Q: What does HISS give for B2 CuPd (-1.5% biaxial strain in the (111) plane, other dimensions held)?
A: The calculated band gap is 0.0 eV.
In experiments on unstrained CuPd (Pm-3m), the band gap is 0 eV (metallic, no gap).

Task: estimate the DFT-LDA result for Cr2In [I4/mmm].
Answer: calculated band gap 0.0 eV

Task: estimate the DFT-LDA result for GeSi3Zr8 [P422].
Answer: calculated band gap 0.0 eV

Task: estimate the DFT-LDA result for Cl2LiTl [Cmcm].
Answer: calculated band gap 3.0 eV

Task: estimate the r2SCAN meta-GGA result for AlIn2P3 [Cmc2_1].
Answer: calculated band gap 1.9 eV

Task: estimate the DFT-LDA result for Ge2S3SeSn2 [Cm] (+2% biaxial strain in the (001) plane, other dimensions held).
Answer: calculated band gap 0.2 eV

Q: What does HSE06 hybrid DFT give for BaCaZn2Ge2 [P-3m1]?
A: The calculated band gap is 0.0 eV.

Task: estimate the DFT-LDA result for MgN2Zr [Pnma] (on the lattice of MgTiN2).
Answer: calculated band gap 1.1 eV

Q: What does HSE06 hybrid DFT give for Al2Cu2IrPtTa2 [P-4m2]?
A: The calculated band gap is 0.0 eV.

Task: estimate the HSE06 hybrid DFT result for CsRbMg2P2 [P4mm].
Answer: calculated band gap 2.2 eV

Q: What does r2SCAN meta-GGA give for Al7Nb [P2/m]?
A: The calculated band gap is 0.0 eV.

Task: estimate the v2-sregTM result for Mo2Rh3RuSi2 [I4mm] (-2.4% uniaxial strain along [110], other dimensions held).
Answer: calculated band gap 0.0 eV

Task: estimate the HSE06 hybrid DFT result for Ni3C [R-3c] (+1.2% biaxial strain in the (0001) plane).
Answer: calculated band gap 0.0 eV

Task: estimate the HSE06 hybrid DFT result for AuCd2Ga [R3m].
Answer: calculated band gap 0.0 eV

Q: What does HSE06 hybrid DFT give for L12 Ni3Fe [Pm-3m] (-1% uniaxial strain along [110])?
A: The calculated band gap is 0.0 eV.

Task: estimate the HSE06 hybrid DFT result for BGa2InN3P [Cm].
Answer: calculated band gap 0.7 eV